Compound  Symmetry  System  Functional  Remark  Result  experiment
Au₂RbBr₆Cl  Cc  gap: HSE06, wavelength: 589, thickness: 500  r²SCAN+rVV10  -  theoretical Kane energy at the minimum direct band gap 0.00 eV  -
Fe₃B  Cmcm  -  r2SCAN  -  V/N 9.9 Å³ per atom  -
ZrNI  R-3m  -  HSE06  -  theoretical smallest valence-to-conduction band separation at the same k-point 2.73 eV  -
NiCaCs₂Br₆  P6̄m2  -  r2SCAN  -  theoretical band-gap energy 2.11 eV  -
Tb₆Ba₁₀O₁₅I₈  P2/m  -  r²SCAN+rVV10  4f moments left out  net magnetization 0.00 μB/atom  -
Mg3Nb4O13  P-1  no spin  r2SCAN  -  formation energy -2.87 eV/atom  -
Ba₂SiP₄  I4̄2d  -  r2SCAN  -  incompressibility 53 GPa  -
cotunnite SrF₂  -  -  r²SCAN+rVV10  -  net magnetization 0.00 μB/atom  -
Sn₂Pt₃Ti₃Si  P3m1  -  r2SCAN  -  net magnetization 0.00 μB/atom  -
Fe₃Na₅O₈  P4₃2₁2  -  r2SCAN  -  density 3.99 g/cm^3; cohesive energy of the solid 4.30 eV/atom  -
TiK₂At₆  P2₁/c  spin polarization neglected  r²SCAN+rVV10  -  formation energy -0.99 eV/atom  -
CuAu-ordered GaCuSe₂  -  -  HSE06  -  theoretical smallest valence-to-conduction band separation at the same k-point 0.95 eV; density 5.47 g/cm^3; energy above the lowest-energy combination of other phases 13 meV/atom  GaCuSe2 (I-42d): band gap 1.68 eV (bulk); GaCuSe2 (chalcopyrite, I-42d): density 5.56 g/cm³
Ir₃Se₅I  Cm  -  the learned potential PET-MAD, at its own relaxed structure and not DFT's  -  equilibrium volume predicted by a machine-learned interatomic potential 21.44 Å³ per atom; MLIP formation energy (MLIP-relaxed structures) -0.311 eV/atom; MLIP energy above competing phases (MLIP-relaxed structures) 67 meV/atom  -
beta-V2O5  P21/m  -  r2SCAN  -  formation energy -2.45 eV/atom  V2O5 (Pmmn): formation enthalpy -373 kcal/mol (298 K)
ZrTe₅  Cmcm  -  PBE  -  theoretical band-gap energy 0.00 eV  band gap 0.01 eV (orthorhombic Cmcm, single crystal, 2 K, magneto-optical transmission)
OsW₂V₅  Amm2  -  r2SCAN  -  V/N 14.2 Å³ per atom  -
LaCuS2  P21/c  -  an optimally tuned hybrid (PBE-based)  -  tuned short-range exact-exchange mixing parameter 27.8 %; ⟨r²⟩ − ⟨r⟩² of the Wannier function used for tuning 2.49 Å²  -
AlCuNi  P3̄m1  -  r2SCAN  -  net magnetization 0.00 μB/atom  -
BaCaSn  P-62m  -  r2SCAN  -  net magnetization 0.00 μB/atom  -
TaTiCrO₆  P4₂nm  -  PBE  -  largest atomic magnetic moment 2.32 μ_B; saturation magnetisation μ_0M_s 0.00 T; energy of the lowest non-ferromagnetic order relative to the ferromagnetic state -7 meV per magnetic atom  -
Zn₃Co₁₂Fe₂La₂  R32  -  r2SCAN  -  V/N 13.8 Å³ per atom  -
RbAg2SbTe3  Cm  -  r²SCAN+rVV10  -  formation energy -0.34 eV/atom  -
CaCu5-type Co₅La  -  -  r2SCAN  -  density 8.19 g/cm^3; energy above the lowest-energy combination of other phases 71 meV/atom; cohesive energy of the solid 4.53 eV/atom; density of states at the Fermi level 0.84 per eV per atom  density 8.03 g/cm³ (approximate)
Ce5Pa  I41/amd  -  r2SCAN  -  net magnetization 0.00 μB/atom  -